AM05 predicts that Cs2GaBSe6 (space group P21) has a hole eff. mass (directional harmonic avg.) of 1.633 m_0. PBEsol predicts that a (101̄0)-oriented AlInO₃ surface (space group P6₃/mmc, hexagonal) (5.6 Å thick) has an electron affinity of 4.50 eV. PBEsol predicts that Si₃GeSn₂ (space group Imm2, orthorhombic) has a Hill shear modulus of 42.01 GPa, an E_VRH of 104.3 GPa, a Poisson's ratio (Hill) of 0.241, a Vickers hardness predicted by an empirical model of 6.344 GPa, a polycrystalline longitudinal sound velocity of 5.298 km/s and a transverse wave speed cT in a polycrystalline solid of 3.095 km/s. PBE gives a (010)-oriented ordered Zr₀.₂₅Ti₀.₇₅N surface (space group C2/m, monoclinic) (6.1 Å thick) (remark: doubtful: it includes the strain energy of another functional's geometry) a surface energy of 2.66 J/m^2. HSE06 predicts that a neutral Te-on-S antisite in WMoS₂Te₂ (space group P6̄m2, hexagonal) (24-atom supercell) has a theoretical largest spacing between adjacent energy levels near the Fermi level of 0.640 eV and a theoretical energy separation between the highest filled and lowest empty states of 0.640 eV. PBEsol predicts that B2 HfCo (space group Pm-3m) (remark: doubtful) has a D(E) averaged from about 0.2 eV below to about 0.2 eV above EF of 0.961 states/eV per atom, a DOS spin polarization near EF of -7.88 % and a highest spin magnetic moment among all atomic sites of 0.781 μB. LDA gives TaNbC (space group P3m1, trigonal) a D(E) averaged from about 0.4 eV below to about 0.4 eV above EF of 0.385 states/eV per atom. LDA gives a P substitutional on Se in 1T-platinum diselenide (space group P3̄m1, trigonal) (+1.6% biaxial strain in the (0001) plane, 1/18 doping) a D(E) averaged from about 0.4 eV below to about 0.4 eV above EF of 0.256 states/eV per atom. r2SCAN gives TiSnGeSiO₈ (space group P1, triclinic) a mean high-frequency relative permittivity of 2.645 and a n∞ (orientational average) of 1.626. PBE predicts that R8 germanium has a volume per atom of 21.6 Å3/atom. When Ge (Fd-3m) is measured, the volume is 22.64 Å³/atom (298 K, diffraction). r2SCAN predicts that Al₂CS (space group R3m, rhombohedral) has a formation energy of -0.62 eV per atom. PBEsol+D3 predicts that the (10-10) surface of wurtzite InP (space group P63mc) (10.8 Å film) has a theoretical lowest direct bandgap of 0.993 eV. When InP (P63mc) is measured, the band gap is 1.42 eV (nanostructure, 300 K, photoluminescence). PBE gives a (112̄0)-oriented ordered Mg₀.₅Zn₀.₅Te surface (space group R3m, rhombohedral) (8.8 Å thick) (remark: doubtful: it includes the strain energy of another functional's geometry) a surface energy of 0.30 J/m^2. r2SCAN gives a neutral Mn-on-Cd antisite in CdMnSe2 (space group Cm) (32-atom cell) an average outward displacement of the defect's nearest neighbors of -0.097 Å and a maximum host-atom displacement of 0.108 Å. PBEsol predicts that a (112̄0)-oriented CoPd surface (space group P6̄m2, hexagonal) (7.9 Å thick) has a D(E) averaged from about 0.2 eV below to about 0.2 eV above EF of 1.232 states/eV per atom, a DOS spin polarization near EF of -75.30 % and a highest spin magnetic moment among all atomic sites of 2.014 μB. SevenNet-0+D3(BJ) (machine-learned potential) gives Sn3Se4S2 (space group P-1) a min. optical phonon freq. at Γ (imag. as negative) of 46.90 cm⁻¹. PBEsol predicts that IrNiSi2 (space group Pmm2) has a D(E) averaged from about 0.4 eV below to about 0.4 eV above EF of 0.312 states/eV per atom. PBE+D3(BJ) gives CdHg3I3Br5 (space group Pmm2) an excess enthalpy over a mechanical mixture of Pmm2 CdHg₃I₈ and Pmm2 CdHg₃Br₈ of 5.265 meV/atom. MACE-MPA-0 (machine-learned potential) predicts that Ga₄AlIn₃P₈ (space group Pm, monoclinic) has a volume per atom of 23.0 Å3/atom. r2SCAN predicts that a (101̄0)-oriented AuCu₃Sn₄ surface (space group P3̄m1, trigonal) (3.6 Å thick) (remark: doubtful) has a D(E) averaged from about 0.2 eV below to about 0.2 eV above EF of 0.439 states/eV per atom. r2SCAN predicts that a (110)-oriented surface of Ti (titanium) (space group Fm3̄m, cubic) (17.2 Å thick) has a D(E) averaged from about 0.2 eV below to about 0.2 eV above EF of 1.429 states/eV per atom. PBE predicts that a Ga substitutional on Zn (site 4 of 4) in ordered Mg₀.₂Zn₀.₈O (space group R3m, rhombohedral) (substituted fraction x = 1/12) has a lattice parameter a of 3.282 Å, a unit-cell edge length c of 40.00 Å, a ⟨d⟩ from the doped site to its 4 NNs of 1.919 Å and a relative variation of the volume per atom of 0.707 %. PBEsol predicts that a (100)-oriented surface of LiGaO₂ (lithium gallium oxide) (space group Pna2₁, orthorhombic) (13.5 Å thick) has a surface energy of 1.37 J/m^2. RPBE predicts that P substituting for O in ZrO2 (space group P42/nmc) (1 in 16) has a net μ_spin per cell of 1 μB and a highest spin magnetic moment among all atomic sites of 0.401 μB.